Calculated properties

Within r2SCAN+D3(BJ), RbScPH (P63mc) is found to have a m_h* (harmonic average over directions) of 1.952 m0.

Within MACE-MPA-0 (machine-learned potential), MoCoSi (molybdenum cobalt silicide) (P-62m) is found to have a wavenumber of the lowest-lying optical phonon at the Brillouin zone centre (negative if imaginary) of 107.5 1/cm.

Within rVV10, WSn2S5Te (P3m1) (remark: without LO-TO splitting) is found to have an ω_max(Γ) of 384 1/cm.

intermetallic Sc5Cr (Cmmm) was studied in GGA-PBEsol (remark: not the ground state), where its bulk modulus B_0 equals 62 GPa.

Al (Fm-3m) (+3.38% shear strain between [001] and [110]) was studied in r²SCAN, where its λ_e-ph equals 0.377 and its average distance an electron travels between collisions at 300 K equals 27.04 nm. Experiment gives unstrained Al (Fm-3m) an electron–phonon coupling constant of 0.38 (by McMillan's formula, inverted McMillan formula from Tc and the Debye temperature).

Within r²SCAN, InAlO3 (indium aluminum oxide) (R3c) is found to have an E_form of -2.56 eV/atom.

Pb4Cd2Se5Te (P-3m1) (-0.75% biaxial strain in the (0001) plane) was studied in r2SCAN+SOC, where its total energy per atom referenced to zero strain equals 0.802 meV atom⁻¹ and its mean in-plane stress (negative in compression) equals -0.617 GPa.

2H-InCuO2 was studied in HSE, where its calculated energy gap equals 1.69 eV.